GFN1-xTB (tight binding) gives hexagonal diamond silicon a shear modulus (Hill average) of 44.86 GPa, a Young's modulus (Hill average) of 114.0 GPa, an energy relative to the diamond structure of 17.49 meV/atom, a Poisson's ratio (Hill average) of 0.271 and a Vickers hardness (empirical estimate) of 6.774 GPa. Experimentally, Si (Fd-3m) has a shear modulus of 66.6 GPa (isotropic aggregate from single-crystal elastic data), a Young's modulus of 162 GPa and a Vickers hardness of 11.7 GPa (175 g load). Experimentally, Si (phase not stated) has a Poisson's ratio of 0.22 (isotropic average).
SevenNet-0 (machine-learned potential) gives Cd₂SSe (space group P3m1, no. 156) a shear modulus (Hill average) of 14.29 GPa, a Young's modulus (Hill average) of 38.95 GPa, an elastic constant C11 of 67.08 GPa, an elastic constant C12 of 40.21 GPa, an elastic constant C13 of 34.24 GPa and an elastic constant C33 of 75.14 GPa.
PET-OMat-S (machine-learned potential) gives InGa₂Sb₂As (space group Imm2, no. 44) a shear modulus (Hill average) of 26.27 GPa, a Young's modulus (Hill average) of 66.06 GPa, a Poisson's ratio (Hill average) of 0.258, a Vickers hardness (empirical estimate) of 3.966 GPa, a longitudinal speed of sound in a polycrystal of 3.887 km/s and a transverse speed of sound in a polycrystal of 2.221 km/s.
PET-OMat-S+D3(BJ) (machine-learned potential) gives In₂SeS (space group P6₃mc, no. 186) a shear modulus (Hill average) of 14.55 GPa, a Young's modulus (Hill average) of 37.95 GPa, an elastic constant C11 of 71.53 GPa, an elastic constant C12 of 28.30 GPa, an elastic constant C13 of 16.64 GPa and an elastic constant C33 of 40.12 GPa.
SevenNet-0 (machine-learned potential) gives L12 Pt₃In a shear modulus (Hill average) of 38.36 GPa, a Young's modulus (Hill average) of 108.0 GPa, an elastic constant C11 of 230.8 GPa, an elastic constant C12 of 176.3 GPa, an elastic constant C44 of 48.19 GPa and a Poisson's ratio (Hill average) of 0.407.
PET-MAD-S 1.6 (machine-learned potential) predicts that In3ScAl2N6 (space group P31m) has a shear modulus (Hill average) of 71.59 GPa, a Young's modulus (Hill average) of 187.3 GPa, an elastic constant C11 of 264.3 GPa, an elastic constant C12 of 123.2 GPa, an elastic constant C13 of 102.9 GPa and an elastic constant C33 of 276.9 GPa.
TPSS predicts that LiRuN (space group P6₃mc, no. 186) has a shear modulus (Hill average) of 30.75 GPa, a Young's modulus (Hill average) of 83.81 GPa, an elastic constant C11 of 255.2 GPa, an elastic constant C12 of 201.3 GPa and an elastic constant C13 of 37.30 GPa.
PET-OMAD-S+D3(BJ) (machine-learned potential) gives B₂AlSb₃ (space group C222₁, no. 20) a shear modulus (Hill average) of 48.56 GPa, a Young's modulus (Hill average) of 121.8 GPa, a Poisson's ratio (Hill average) of 0.254, a Vickers hardness (empirical estimate) of 7.332 GPa, a longitudinal speed of sound in a polycrystal of 5.148 km/s and a transverse speed of sound in a polycrystal of 2.955 km/s.
SevenNet-l3i5 (machine-learned potential) predicts that Ni₂Pd (space group P3̄m1, no. 164) has a shear modulus (Hill average) of 64.22 GPa, a Young's modulus (Hill average) of 171.6 GPa, an elastic constant C11 of 275.7 GPa, an elastic constant C12 of 124.5 GPa, an elastic constant C13 of 109.8 GPa and an elastic constant C33 of 328.8 GPa.
SevenNet-l3i5 (machine-learned potential) predicts that PbSrHfTiO₆ (space group Pmm2, no. 25) (remark: doubtful: the cell is unstable against strain in DFT) has a shear modulus (Hill average) of 51.06 GPa and a Young's modulus (Hill average) of 134.3 GPa.
PET-MAD-S 1.6+D3(BJ) (machine-learned potential) gives GeSi₄C₇ (space group P6̄, no. 174) (remark: doubtful: it relaxed to a cell whose proportions differ from the given one's by over 8%) a shear modulus (Hill average) of 56.96 GPa, a Young's modulus (Hill average) of 143.7 GPa, an elastic constant C11 of 569.5 GPa, an elastic constant C12 of 209.8 GPa, an elastic constant C13 of -7.46 GPa and an elastic constant C33 of 31.25 GPa.
PET-OMat-S (machine-learned potential) predicts that MoNiP₂ (space group P3̄m1, no. 164) has a shear modulus (Hill average) of 101.3 GPa, a Young's modulus (Hill average) of 257.6 GPa, an elastic constant C11 of 288.2 GPa, an elastic constant C12 of 134.3 GPa, an elastic constant C13 of 125.8 GPa and an elastic constant C33 of 341.3 GPa.
GFN1-xTB (tight binding) predicts that LiAg₇ (space group Fm3̄m, no. 225) has a shear modulus (Hill average) of 21.85 GPa, a Young's modulus (Hill average) of 60.84 GPa, an elastic constant C11 of 112.8 GPa, an elastic constant C12 of 85.14 GPa, an elastic constant C44 of 29.72 GPa and a Poisson's ratio (Hill average) of 0.393.
SevenNet-0 (machine-learned potential) predicts that Mg2Zn3O5 (space group Cm) has a shear modulus (Hill average) of 41.65 GPa, a Young's modulus (Hill average) of 112.2 GPa, a Poisson's ratio (Hill average) of 0.347, a longitudinal speed of sound in a polycrystal of 6.388 km/s, a transverse speed of sound in a polycrystal of 3.090 km/s and an elastic Debye temperature of 447.2 K.
SevenNet-l3i5 (machine-learned potential) predicts that B2 nickel monoaluminide has a shear modulus (Hill average) of 45.23 GPa, a Young's modulus (Hill average) of 124.2 GPa, an elastic constant C11 of 190.8 GPa, an elastic constant C12 of 148.7 GPa, an elastic constant C44 of 75.08 GPa and a Poisson's ratio (Hill average) of 0.373. Measurements on it find a shear modulus of 71.5 GPa (B2, 298 K), a Young's modulus of 188 GPa, a C11 of 211.5 GPa (single crystal), a C12 of 135.4 GPa (single crystal), a C44 of 112 GPa (B2, single crystal, 298 K) and a Poisson's ratio of 0.313 (polycrystal, 295 K).
SevenNet-l3i5 (machine-learned potential) predicts that TiCoSi4 (space group Amm2) has a shear modulus (Hill average) of 32.03 GPa, a Young's modulus (Hill average) of 89.14 GPa, a Poisson's ratio (Hill average) of 0.392, a longitudinal speed of sound in a polycrystal of 6.287 km/s, a transverse speed of sound in a polycrystal of 2.653 km/s and an elastic Debye temperature of 376.7 K.